Simulation summary

With vdW-DF-cx, we obtain for Mo$_{3}$W$_{2}$Nb$_{2}$ [C2/m] (remark: doubtful: it includes the strain energy of another functional's geometry) an E$_{form}$ of -0.1 eV atom⁻¹. Calculations on Ga substituting for Si in Hf5Si3 [P63/mcm] (1 in 12) with MS1 (remark: doubtful: it includes the strain energy of another functional's geometry) yield a substitution energy E$_{sub}$ of 0.4 eV. With r2SCAN+D3(BJ), we obtain for the YBa$_{2}$O$_{3}$F(100) surface [P4/nmm] (film 8.7 angstroms in thickness) a conduction band minimum below the vacuum level of 0.7 eV. Calculations on the AgAuMgSr(11$\bar{2}$0) surface [R3m] (film 9.4 angstroms in thickness) with GGA-PBEsol yield a DOS within ~0.2 eV of E$_{F}$ of 0.467 states/eV per atom. Calculations on the W$_\text{Ta}$ defect in TaBiBa$_{2}$O$_{6}$ [R$\bar{3}$] (1 in every 4 substituted) with DD-RSH-CAM yield a calculated E$_{gap}$ (HOMO-LUMO) of 2.158 eV, a net spin magnetization integrated over the cell of 1 Bohr magnetons and a largest on-site spin moment of 0.770 Bohr magnetons. Calculations on Al$_{2}$ScB$_{3}$N$_{6}$ [P31m] with MACE-MPA-0 (machine-learned potential) yield an E$_{form}$ of -0.9 eV atom⁻¹. Calculations on Rb2LiSb [Cmcm, orthorhombic] with PET-MAD-S 1.6+D3(BJ) (machine-learned potential) yield an E$_{form}$ of -0.6 eV atom⁻¹. With rev-vdW-DF2, we obtain for MoTaSe$_{4}$ [C2/m] a DOS within ~0.4 eV of E$_{F}$ of 0.557 states/eV per atom. With r²SCAN, we obtain for the F$_\text{O}$ defect (site 1 of 2) in Al$_{2}$FeLaO$_{6}$ [R3] (doped with 16.7% fluorine) (remark: not the ground state) a unit cell dimension a of 5.276 Å, a lattice parameter c of 13.16 Å, an average nearest-neighbor distance at the 3-coordinate dopant site of 2.202 Å and a relative change in mean atomic volume of 2.692 %. With vdW-DF2, we obtain for the In$_\text{Ag}$ defect (site 6 of 6) in CuAg$_{2}$ [P3m1] (1 in every 24 substituted) a DOS within ~0.4 eV of E$_{F}$ of 0.283 states/eV per atom. Calculations on the neutral V$_\text{Pb}$ defect in HfPbK$_{2}$Se$_{4}$ [P2/m] (32-atom cell, μ$_{i}$ = μ$_{i}$(pure element)) with HSE (remark: doubtful: it includes the strain energy of another functional's geometry) yield a formation energy E$_{f}$ of 3.0 eV. With HSE, we obtain for the Al$_{2}$Ga$_{2}$InSb$_{5}$(010) surface [Cm] (film 8.8 angstroms in thickness) a calculated lowest direct band-gap energy E$_{dir}$ of 1.418 eV. Calculations on the Co$_\text{Fe}$ defect in IrFeV$_{6}$ [Pm$\bar{3}$] (1 in every 4 substituted) with LDA (remark: doubtful: it includes the strain energy of another functional's geometry) yield a substitution energy E$_{sub}$ of 0.1 eV. Calculations on CsMoTeO6 [P312] with GGA-PBEsol yield an E$_{form}$ of -1.6 eV atom⁻¹. With r2SCAN+rVV10, we obtain for the NiCo$_{3}$Mn$_{4}$(100) surface [I4/mmm] (film 6.0 angstroms in thickness) a DOS within ~0.2 eV of E$_{F}$ of 0.489 states/eV per atom and a largest on-site spin moment of 3.769 Bohr magnetons. With HSE, we obtain for the Sn$_{4}$Cu$_{2}$Ni(10$\bar{1}$1) surface [R$\bar{3}$m] (film 10.8 angstroms in thickness) a DOS within ~0.2 eV of E$_{F}$ of 0.303 states/eV per atom. With r²SCAN, we obtain for the neutral V$_\text{Al}$ defect (site 3 of 3) in Al$_{6}$Ag [I4/mmm] (silver-rich, 35 atoms/cell) a formation energy E$_{f}$ of 0.6 eV. Calculations on the GeSiC$_{2}$(100) surface [Ama2] (film 10.6 angstroms in thickness) with r²SCAN (remark: doubtful: the cells may differ in a second way, such as a distortion that only some of them made, so their differences needn't come from the stated change) yield a γ$_{surf}$ of -0.2 J m⁻². With HSE12, we obtain for the Cl$_\text{I}$ defect in a sheet of ZrS$_{2}$I$_{2}$ (1 in every 12 substituted) a conduction band minimum below the vacuum level of 4.2 eV. With MGGAC, we obtain for the Ge$_\text{Si}$ defect (site 7 of 10) in Sn$_{2}$Si$_{5}$ [P1] (1 in every 20 substituted) a DOS within ~0.4 eV of E$_{F}$ of 0.039 states/eV per atom. With r²SCAN, we obtain for Zr substituting for Ti (site 1 of 3) in HfTi5N5 [C2/m] (6.67% Zr) a unit cell dimension a of 9.681 Å, a lattice constant b of 4.300 Å, a lattice parameter c of 6.095 Å, an average nearest-neighbor distance at the 4-coordinate dopant site of 2.222 Å and a relative change in mean atomic volume of 1.505 %. With HSE06+D3, we obtain for Y$_{6}$C$_{3}$BrCl$_{5}$ [Cm] an average distance between Br and its 3 nearest neighbours of 2.888 Å and an average distance between Cl and its 3 nearest neighbours of 2.745 Å. With HISS, we obtain for TlLiCl$_{4}$ [C2/m] a calculated lowest direct band-gap energy E$_{dir}$ of 4.095 eV. Calculations on Ti substituting for Al in GaAlSb2 [I-42d] (1 in 10) with GAM yield a net spin magnetization integrated over the cell of 1 Bohr magnetons and a largest on-site spin moment of 0.964 Bohr magnetons. Calculations on the AlIn$_{4}$As$_{5}$(100) surface [I$\bar{4}$] (film 19.0 angstroms in thickness) with N12-SX yield a conduction band minimum below the vacuum level of 3.3 eV. Calculations on the (10-10) surface of SrMgAl4 [P6/mmm] (4.0 Å film) with r2SCAN+SOC yield a work function of 4.4 eV. Calculations on the Cu$_{8}$Fe(001) surface [I4/mmm] (film 3.5 angstroms in thickness) with GGA-PBEsol (remark: not the ground state) yield a work function of 4.7 eV. With r2SCAN+D3(BJ), we obtain for Cl substituting for Se (site 2 of 3) in Sn2GeS3Se3 [P3m1] (1 in 12) a unit cell dimension a of 3.669 Å, a lattice parameter c of 18.28 Å, an average nearest-neighbor distance at the 3-coordinate dopant site of 2.701 Å and a relative change in mean atomic volume of 0.329 %. With GGA-PBEsol, we obtain for the theta-CuAl$_{2}$(101) surface [I4/mcm] (film 5.6 angstroms in thickness) a DOS within ~0.2 eV of E$_{F}$ of 0.416 states/eV per atom. With r²SCAN, we obtain for NiCO$_{3}$ [R$\bar{3}$c] (remark: not the ground state) a unit cell dimension a of 4.598 Å and a lattice parameter c of 14.61 Å. In experiments on it, a = 4.602, c = 14.729 Å (calcite structure, powder, 300 K, energy-dispersive XRD). With GGA-PBEsol, we obtain for the neutral V$_\text{Zr}$ defect (site 3 of 3) in Zr$_{5}$C$_{4}$N [Immm] (calculated in a cell of 30 atoms) a DOS within ~0.4 eV of E$_{F}$ of 0.235 states/eV per atom. Calculations on Al$_{4}$InAu$_{3}$Ca$_{2}$ [P$\bar{4}$m2] with HSE yield a DOS within ~0.4 eV of E$_{F}$ of 0.334 states/eV per atom.